Simulation summary

FeZrH (Pmma, No. 51) | r2SCAN+rVV10 | magnetic moment: 0.35 μB/atom
AlPt3Mg2 (Cmmm, No. 65), Cd_Mg (site 3 of 3), substituted fraction x = 1/12 | r2SCAN+D3(BJ) (remark: doubtful: it includes the strain energy of another functional's geometry) | substitution energy: 0.95 eV
ZnNi5Pt6 (Immm, No. 71), (0 0 1)-oriented surface, film 11.4 angstroms in thickness | DFT (PBEsol) | work function: 5.38 eV
AgCsO (I4/mmm, No. 139), neutral Cu_i, 36-atom supercell | HSE06 hybrid DFT | calculated widest gap near the Fermi level: 0.972 eV | calculated gap between filled and empty levels: 0.972 eV | net spin moment of the cell: 1 μB | largest spin moment on one atom: 0.194 μB
PtFe3N (R-3m, No. 166) | OFR2 | density of states within about 0.4 eV of the Fermi level: 0.812 states/eV per atom | spin polarisation near the Fermi level: -67.35 % | largest spin moment on one atom: 2.624 μB
InGa3S4 (R3m), neutral In vacancy, 32-atom cell | rVV10 (remark: doubtful) | net spin moment of the cell: 0.926 μB
IrTa (Pmma, No. 51) | r2SCAN meta-GGA | volume: 15.9 Å³/atom [measured: volume 15.47 Å³/atom (diffraction)]
CeBaN2 (P63/mmc, No. 194), (11-20)-oriented surface, film 3.6 angstroms in thickness | HSE06 hybrid DFT | electron affinity: 1.03 eV
WSeS (Cm, No. 8) | DFT-LDA | calculated band gap: 0.96 eV [measured: WSeS (P3m1): optical gap 1.9 eV (film, 1 layer, 0 K, photoluminescence)]
Rh3Ru4 (P63/m, No. 176), (0001)-oriented surface, film 10.7 angstroms in thickness | r2SCAN meta-GGA | surface energy: 2.63 J/m2
ordered Sc0.5In0.5N (Pmmm, No. 47), neutral Li_i, 24-atom supercell | r2SCAN+D3(BJ) | calculated widest gap near the Fermi level: 1.558 eV | calculated gap between filled and empty levels: 0.000 eV
Cu2HfSi2 (I4/mmm, No. 139), Pb_Si, substituted fraction x = 1/10 | PET-OMat-S (machine-learned potential) | substitution energy: 2.79 eV
SnRh3Sr2 (R-3m, No. 166), Ba_Sr, substituted fraction x = 1/8 | r2SCAN+SOC (remark: doubtful: it includes the strain energy of another functional's geometry) | substitution energy: 0.27 eV
Al2CuPtRu2 (P4/mmm, No. 123) | PET-MAD-S 1.6 (machine-learned potential) | volume: 13.4 Å³/atom
Ag2AuLa6 (P-3m1, No. 164), (10-11)-oriented surface, film 8.5 angstroms in thickness | MS1 | density of states within about 0.2 eV of the Fermi level: 1.237 states/eV per atom
AlCsTe2 (I4/mcm, No. 140), (1 0 1)-oriented surface, film 13.9 angstroms in thickness | PET-MAD-S 1.6 (machine-learned potential) | surface energy: 0.25 J/m2
ZnNiY2 (P4/mmm, No. 123), (1 1 0)-oriented surface, film 4.8 angstroms in thickness | r2SCAN meta-GGA | work function: 3.20 eV
Nb3Zn (Pm-3n), Hg substituting for Zn, 1 in 8 | PET-MAD-S 1.6 (machine-learned potential) | substitution energy: 0.54 eV
Sr2OPo (P4/nmm, No. 129) | DFT (PBEsol) | elastic constant C13: 14.26 GPa | elastic constant C33: 83.64 GPa | elastic constant C44: 14.50 GPa | Poisson's ratio (Hill average): 0.295 | longitudinal speed of sound in a polycrystal: 3.453 km/s | transverse speed of sound in a polycrystal: 1.861 km/s
Ni3CoZr2Ge3 (Amm2, No. 38) | PET-OMat-S (machine-learned potential) | elastic Debye temperature: 359.1 K
Sn3NiPd2La3 (P-62m, No. 189), (10-10)-oriented surface, film 13.1 angstroms in thickness | optPBE-vdW | calculated band gap: 0.00 eV
MgCd2Cl6, sheet | r2SCAN meta-GGA | ionization potential: 8.34 eV
Cs4IrO4 (C2/m), (010) surface, 10.0 Å film | DFT (PBEsol) | magnetic moment: 0.32 μB/atom
Al4CuIrRu2 (P4/mmm, No. 123), neutral Cu_Ru (site 2 of 2), 32-atom supercell | r2SCAN+rVV10 | density of states within about 0.4 eV of the Fermi level: 0.301 states/eV per atom